Computed values

Cd4Hg2Se5Te (Cm, no. 8), neutral tellurium antisite on the selenium site (Te_Se) (site 5 of 5), 36-atom supercell, referenced to the pure elements by WC (remark: doubtful: it includes the strain energy of another functional's geometry) → formation energy 0.42 eV
Ca3LaNi8 (R3m) by SevenNet-0 (machine-learned potential) → volume 15.8 Å³/atom
BaSi2 (barium silicide) (P6/mmm, no. 191), chromium replacing silicon (Cr_Si), substituted fraction x = 1/24 by r²SCAN (remark: doubtful) → substitution energy 0.04 eV
rock-salt lead monoselenide, yttrium replacing lead (Y_Pb), substituted fraction x = 1/16 by AM05 (remark: doubtful: it includes the strain energy of another functional's geometry) → substitution energy -2.63 eV
MgZn7S4Se4 (Cm, no. 8), phosphorus replacing sulfur (P_S) (site 2 of 4), substituted fraction x = 1/8 by GGA-PBEsol (remark: doubtful: it relaxed to a cell whose proportions differ from the given one's by over 8%) → theoretical widest gap near the Fermi level 1.558 eV, theoretical gap between filled and empty levels 0.000 eV
Rh5In6 (Immm, no. 71) by PET-MAD-S 1.6 (machine-learned potential) → shear modulus (Hill average) 53.34 GPa, Young's modulus (Hill average) 139.9 GPa, Poisson's ratio (Hill average) 0.311
Gd2Sn2O7 (gadolinium stannate) (Fd-3m, no. 227) by RS-DDH → theoretical widest gap near the Fermi level 4.934 eV, theoretical gap between filled and empty levels 4.934 eV, largest spin moment on one atom 6.927 μB; vs experiment: band gap 4.9 eV (experimental value quoted from Pei et al.), ordered moment 6 μB (pyrochlore, for Gd, 0.1 K, powder neutron diffraction)
SrSiO3 (strontium metasilicate) (Pm-3m, no. 221), titanium replacing strontium (Ti_Sr), substituted fraction x = 1/8 by HSE (remark: doubtful) → theoretical widest gap near the Fermi level 2.922 eV, theoretical gap between filled and empty levels 2.030 eV, net spin moment of the cell 2 μB, largest spin moment on one atom 1.702 μB
CdSnZn2Te4 (I-4, no. 82) by LDA → mean electron effective mass 0.24 m_e
HfP2O6Cl2 (P-3m1) by HSE06+D3 (remark: doubtful: the k-points may have missed a band edge, or a crossing of bands) → mean electron effective mass 1.12 m_e
Ti2V10CrMo3 (Pmmm, no. 47) by HSE → formation energy 0.07 eV/atom
Sc3HfC2S2 (P3m1, no. 156), (11-20)-oriented surface, 6.8-Å-thick slab by HISS → work function 2.94 eV
MoNi8 (I4/mmm, no. 139), (100)-oriented surface, 14.9-Å-thick slab by AM05 (remark: doubtful: the cells may be in different spin or electronic states, so their differences needn't come from the stated change) → density of states within about 0.2 eV of the Fermi level 1.551 states/eV per atom
GeSe2 (I-42d), Ti substituting for Ge, 1 in 16 by PBEsol+DMFT → largest lasting moment of a d shell in the paramagnet 0.000 μB, largest instantaneous moment of a d shell 1.438 μB
Sr2PtSn6 (P-3m1, no. 164), (0001)-oriented surface, 18.0-Å-thick slab by HSE (remark: doubtful: the cells may differ in a second way, such as a distortion that only some of them made, so their differences needn't come from the stated change) → work function 4.55 eV
Sr2Cu2CoO2Se2 (I4/mmm), (100) surface, 3.9 Å film by PBEsol+DMFT → theoretical band gap 0.00 eV
YSc2Pd4In (R-3m), (10-10) surface, 4.0 Å film by LDA → density of states within about 0.2 eV of the Fermi level 0.701 states/eV per atom
LiO (C2/m) by SevenNet-0+D3(BJ) (machine-learned potential) → volume 9.0 Å³/atom; vs experiment: LiO (P63/mmc): volume 8.37 Å³/atom (diffraction)
Mg4ScZn5 (P4/mmm, no. 123) by MACE-MPA-0 (machine-learned potential) (remark: without LO-TO splitting) → highest zone-center phonon frequency 201 cm-1
B6C (R-3m, no. 166), germanium replacing boron (Ge_B) (next to 1 C), substituted fraction x = 1/48 by r²SCAN → density of states within about 0.4 eV of the Fermi level 0.058 states/eV per atom
In4GaBAs6 (P1, no. 1), neutral vacancy on the indium sublattice (V_In) (site 2 of 4), 36-site supercell by HSE → theoretical widest gap near the Fermi level 0.234 eV, theoretical gap between filled and empty levels 0.000 eV
LaZnPO (P4/nmm), (100) surface, 6.0 Å film by GGA-PBEsol → surface energy 1.06 J/m2
SnGe7Se7Te (Pmm2, no. 25), neutral vacancy on the selenium sublattice (V_Se) (site 3 of 5), 32-site supercell by HSE → theoretical widest gap near the Fermi level 0.229 eV, net spin moment of the cell 0.000 μB, largest spin moment on one atom 0.000 μB
Hf3TaS2Se6 (P2/m, no. 10), ultrathin sheet, N = 2 layers by r²SCAN+SOC (remark: doubtful) → density of states within about 0.2 eV of the Fermi level 0.346 states/eV per atom
KAgCO3 (silver potassium carbonate) (Ibca, no. 73), gallium replacing carbon (Ga_C), substituted fraction x = 1/4 by r²SCAN → lattice constant a 5.780 Å, lattice constant b 5.866 Å, lattice constant c 21.14 Å, mean distance from the doped site to its 3 nearest neighbours 1.770 Å, change in volume per atom 3.539 %
K2CdGeSe4 (I-4, no. 82), (100)-oriented surface, 11.3-Å-thick slab by HSE → electron affinity 3.43 eV
SrCaCr2O8 (I-4m2, no. 119), (100)-oriented surface, 3.7-Å-thick slab by PBEsol+U → theoretical band gap 3.23 eV
MgLaZn2In (I-4m2, no. 119) by PET-MAD-S 1.6 (machine-learned potential) (remark: without LO-TO splitting) → highest zone-center phonon frequency 229 cm-1
AgAlO2 (P63/mmc), Ru substituting for Al, 1 in 8 by r²SCAN → lattice constant a 2.910 Å, lattice constant c 12.28 Å, mean distance from the doped site to its 6 nearest neighbours 2.033 Å, change in volume per atom 2.291 %
SrInP, (100) film, about 7 Å thick (on the ordered crystal's own axes), with Ba for the outermost Sr by r²SCAN (remark: doubtful) → density of states within about 0.2 eV of the Fermi level 0.398 states/eV per atom
orthorhombic lanthanum orthotantalate, iridium replacing tantalum (Ir_Ta), substituted fraction x = 1/4 by GGA-PBEsol (remark: doubtful: two programs disagree under PBEsol) → largest spin moment on one atom 0.830 μB
W2NiB2 (Immm, no. 71), aluminum replacing boron (Al_B), substituted fraction x = 1/14 by GGA-PBEsol → density of states within about 0.4 eV of the Fermi level 0.328 states/eV per atom